Computed values

PW91 gives gamma''-NbNi3 [I4/mmm, #139] a volume of 12.4 Å³ per atom. Measurements on it find a volume of 12.14 Å³/atom (diffraction).